| Crystal | Symmetry | System | experiment | Method | Remark | Result |
|---|---|---|---|---|---|---|
| cubic rubidium telluride | - | - | - | PBE | - | lowest q = 0 optical phonon frequency ν_opt (minus sign if imaginary) 69.87 1/cm |
| portlandite CaH2O2 | - | -0.75% equibiaxial strain in (0001) | unstrained CaH2O2 (P-3m1): refractive index 1.574 (at 589 nm); unstrained CaH2O2 (portlandite, P-3m1): size of the birefringence 0.029 (optically negative) | PBE+D3(BJ) | - | lowest q = 0 optical phonon frequency ν_opt (minus sign if imaginary) 253.1 1/cm; average electronic part of the relative permittivity 2.743; n_avg (long-wavelength limit, mean over directions) 1.656; birefringence Δn (ne − no) -0.062 |
| Rb2GeSnIBr5 | Pmmm, #47 | - | - | PET-OMat-S+D3(BJ) (machine-learned potential) | - | cell volume per atom 37.3 Å3/atom |
| Ag4Cu3Al3 | Amm2, #38 | at p = 10 GPa | - | PBEsol | - | cell volume per atom 13.6 Å3/atom |
| MnCoPtNi | Pmmm, #47 | - | - | PBEsol | - | distance from platinum to the furthest atom in its first coordination sphere 2.573 angstrom |
| W3Mo2 | Fmmm, #69 | +2% equibiaxial strain in (001) | - | PBEsol | - | cell parameter a 3.209 angstrom; b 4.538 angstrom; unit-cell parameter c 21.89 angstrom; ρ 15.49 g/cm³; average nearest-neighbor distance 2.710 angstrom; shortest W–X distance (X in the first shell) 2.711 angstrom |
| MoSeTe | - | sheet | - | PBE | - | formation energy per atom -0.35 eV atom⁻¹ |
| Li8MnO6 | R-3 | at 2.5 GPa | - | r²SCAN | - | largest local magnetic moment (spin contribution) 2.847 μ_B |
| Si3C5 | - | sheet, +0.8% equibiaxial in-plane strain | - | PBE | doubtful | electron affinity (EA) 4.11 eV |
| Ti3Nb2Ru5 | P2/m, #10 | [100] axis strained uniaxially by +1.6% | - | SCAN | - | density of states within about 0.2 eV of the Fermi energy 0.648 states/eV per atom |
| AlB2N3 | R-3c, #167 | - | - | rev-vdW-DF2 | - | formation energy per atom -1.14 eV atom⁻¹ |
| LiAuS | Fddd, #70 | - | volume 18.69 Å³/atom (153 K, diffraction) | r²SCAN | - | cell volume per atom 19.1 Å3/atom |